Au1 O2 Pd1 (R-3m, No. 166); PBEsol+DMFT; computed band gap 0.0 eV
Bi1 O5 Pb1 V1 (P-1, No. 2), uniaxial strain ∥ [001]: -1%; LDA; computed smallest valence-to-conduction band gap at the same k-point 2.785 eV
NaVNiAs2 (I-4m2); HSE06; average DOS within approximately ±0.2 eV of the Fermi level 0.161 states/eV per atom
Ba1 Ca2 O5 Sr2 (C2/m, No. 12); r2SCAN+D3(BJ)-ATM (remark: doubtful: it includes the strain energy of another functional's geometry); formation energy from the elements -3.0 eV per atom
Fe1 Si2 (Fm-3m, No. 225), -0.5% (111) biaxial strain; PBEsol; lowest optical phonon frequency at Γ (imaginary shown as negative) 310.2 cm^-1
Cd3 Li1 O4 Tl1 (Cm, No. 8); LDA (remark: doubtful: it includes the strain energy of another functional's geometry); formation energy from the elements -1.2 eV per atom
ScSe2 (C2/m); r2SCAN; average DOS within approximately ±0.4 eV of the Fermi level 0.310 states/eV per atom; highest zone-center phonon frequency of the computed cell 268.1 cm^-1
C1 Mo1 N1 Ta1 (Pmm2, No. 25); PET-OMat-S (machine-learned potential); bulk modulus B 344 GPa
Ba1 Ga3 Mg1 (I-4m2, No. 119); HSE06; computed band gap 0.0 eV
InAl2B2N5 (Imm2), +1.5% uniaxial strain along [001]; MACE-MPA-0+D3(BJ) (machine-learned potential); energy relative to the unstrained structure 1.936 meV/atom; uniaxial tensile stress (negative in compression) 4.609 GPa
Al3 Nb2 Ru1 (R-3m, No. 166); HSE06; bulk modulus B 182 GPa
Se4 Te4 W1 Zr3 (P3m1, No. 156), constrained to the WMo3Se4Te4 lattice; rVV10; average DOS within approximately ±0.4 eV of the Fermi level 0.677 states/eV per atom
KLiSn2Br6 (R3); PBEsol; hole effective mass m_h* harmonically averaged over directions 0.428 m_e; C11 20.40 GPa; C12 18.25 GPa; C13 16.51 GPa; C33 25.67 GPa
full-Heusler TiNi2In; GAM (remark: without LO-TO splitting); top zone-centre optical mode 244 cm^-1
Bi2 Sn1 Zn1 (I-42d, No. 122); PET-OMat-S (machine-learned potential) (remark: without LO-TO splitting); top zone-centre optical mode 160 cm^-1
Be3 Se5 Te1 Zn3 (Cm, No. 8); HSE06; bulk modulus B 66 GPa
C4 Nb2 Si1 Ti1 (P3m1, No. 156), +1.5% [1-100]/[0001] shear strain; HSE06; energy relative to the unstrained structure 0.484 meV/atom; τ_shear 0.983 GPa
La3 S1 Sb2 (P-3m1, No. 164); PBEsol; resistivity–mean free path product in the basal plane 27.15 10⁻¹⁶ Ω m²; product of resistivity and electron mean free path along the c direction 45.35 10⁻¹⁶ Ω m²; Hill-averaged Poisson ratio 0.271; longitudinal wave velocity of the polycrystalline aggregate 4.220 km s⁻¹; speed of sound (shear waves, polycrystal) 2.364 km s⁻¹; Debye temperature Θ_D from the average sound velocity 251.1 K
Br2 Cl1 H1 Rb4 (P2/m, No. 10), uniaxial ε_[001] = -3%, ε_⊥ = 0; HSE06+BSE; ground-state direct-exciton binding energy 1.407 eV; first bright exciton energy E_X 3.393 eV; refractive index n at 589 nm with electron-hole interaction 1.844
As3 In4 P1 (I-42m, No. 121); PBEsol (remark: without LO-TO splitting); top zone-centre optical mode 301 cm^-1
S3 Se1 Sr5 Te1 (Cm, No. 8); PET-MAD-S 1.6 (machine-learned potential); VRH shear modulus G 30.13 GPa; VRH-averaged elastic modulus E 74.29 GPa; highest zone-center phonon frequency of the computed cell 229.4 cm^-1; enthalpy of mixing ΔH_mix from the I4/m end members Sr5Se4Te and Sr5S4Te 3.687 meV/atom; Hill-averaged Poisson ratio 0.233; longitudinal wave velocity of the polycrystalline aggregate 4.604 km s⁻¹
Mg5 S4 Te1 (I-4, No. 82); LDA; formation energy from the elements -1.3 eV per atom
chalcopyrite AgAlTe2; mBEEF; V/N 30 Å^3/atom; vs measured: volume 29.31 Å³/atom (diffraction)
Al3NAs2 (I-4m2), +4.5% biaxial strain in the (001) plane; TASK; computed band gap 2.0 eV
NiRhF6 (R-3), +2.4% biaxial strain in the (0001) plane, other dimensions held; sX-LDA; highest spin magnetic moment among all atomic sites 1.851 Bohr magnetons
Cr1 Ta1 (Pm-3m, No. 221); PBEsol; average DOS within approximately ±0.2 eV of the Fermi level 0.954 states/eV per atom; average Fermi velocity 5.004 10⁵ m/s; VRH shear modulus G 67.12 GPa; VRH-averaged elastic modulus E 184.1 GPa; C11 390.5 GPa; C12 162.0 GPa
Lu1 Mo1 N3 (Cmcm, No. 63); r2SCAN; lowest optical phonon frequency at Γ (imaginary shown as negative) 88.20 cm^-1
LiN3 (C2/m); optPBE-vdW; V/N 11 Å^3/atom
Al1 Ga1 N2 (Pmmn, No. 59); r2SCAN; computed band gap 2.8 eV
Mo1 Si1 W1 (Pmmn, No. 59); PET-MAD-S 1.6 (machine-learned potential) (remark: without LO-TO splitting); top zone-centre optical mode 426 cm^-1
Al1 Cu1 Ni1 Zr1 (F-43m, No. 216), +1.5% (001) biaxial strain; TPSS; V/N 15 Å^3/atom
C3 Cr4 N1 Ti4 (I4mm, No. 107); vdW-DF-cx (remark: doubtful: it includes the strain energy of another functional's geometry); formation energy from the elements -0.9 eV per atom